{"formula": "Cu3InO2", "sg": "R-3m", "xc": "PBEsol", "volume [Å³/atom]": 15.4}
{"formula": "Co5Pt", "sg": "Cmmm", "xc": "PBEsol+SOC", "net moment [μB/atom]": 1.42}
{"formula": "CdMgTeS", "sg": "Pm", "xc": "r2SCAN", "density [g/cm³]": 4.183, "mean distance to the nearest neighbour [Å]": 2.573, "lattice constant a [Å]": 7.367, "lattice constant b [Å]": 4.480, "lattice constant c [Å]": 7.509, "β of the conventional cell [°]": 108.3}
{"formula": "BiIn4", "sg": "P-3m1", "case": "uniaxial [1-100] strain of -1.6%", "xc": "r2SCAN", "density of states within about 0.2 eV of the Fermi level [states/eV per atom]": 0.420, "energy relative to the unstrained cell [meV/atom]": 0.196, "uniaxial stress, positive in tension [GPa]": -0.219}
{"formula": "Cd3MgSeTe2S", "sg": "Pm", "xc": "LDA", "remark": "doubtful: the gap is so narrow that the bands may be inverted", "hole mass (harmonic mean over directions) [m_e]": 0.172}
{"formula": "SnGe", "sg": "C2/m", "case": "under 2 GPa", "xc": "PET-MAD-S 1.6 (machine-learned potential)", "volume [Å³/atom]": 27.9}
{"formula": "Co4Cu3Ge2", "sg": "P-3m1", "xc": "r2SCAN", "net moment [μB/atom]": 0.47}
{"formula": "In4AsPSb2", "sg": "I-4", "case": "uniaxial [001] strain of -1%", "xc": "MACE-MPA-0+D3(BJ) (machine-learned potential)", "remark": "without LO-TO splitting", "top optical phonon [cm-1]": 310}
{"formula": "KNO3", "sg": "R32", "xc": "HSE06", "volume [Å³/atom]": 17.8, "expt.": "KNO3 (R3m): volume = 15.04 Å³/atom (123 K, diffraction)"}
{"formula": "NaAsF6", "sg": "R-3", "xc": "PBEsol", "shear modulus (Hill average) [GPa]": 7.50, "Young's modulus (Hill average) [GPa]": 16.78, "elastic constant C11 [GPa]": 15.42, "elastic constant C12 [GPa]": -2.77, "elastic constant C13 [GPa]": 7.05}
{"formula": "Ga2InZn3Pd3Rh3", "sg": "Cmm2", "case": "under 8 GPa", "xc": "PBEsol", "calculated band gap [eV]": 0.00}
{"formula": "Al3ZnZr2", "sg": "R-3m", "xc": "r2SCAN", "lowest optical phonon at the zone centre (negative if imaginary) [cm⁻¹]": 130.4}
{"formula": "Ti2LaKO6", "sg": "C2/m", "case": "uniaxial [010] strain of +2%", "xc": "PBEsol", "volume [Å³/atom]": 16.8}
{"formula": "TaRbOI3Br", "sg": "P1", "xc": "r2SCAN+D3(BJ)", "density [g/cm³]": 5.435, "mean distance to the nearest neighbour [Å]": 2.561, "lattice constant a [Å]": 3.976, "lattice constant b [Å]": 7.435, "lattice constant c [Å]": 8.392, "mean distance from Br to its nearest neighbour [Å]": 2.553}
{"formula": "Zn2CdMg2O5", "sg": "I-4m2", "xc": "r2SCAN", "lowest optical phonon at the zone centre (negative if imaginary) [cm⁻¹]": 67.36, "mean electronic relative permittivity": 3.829, "long-wavelength refractive index (mean over directions)": 1.957}
{"formula": "Mg2AgInSe4", "sg": "I-42m", "xc": "MS-B86bl", "calculated smallest direct gap [eV]": 1.477}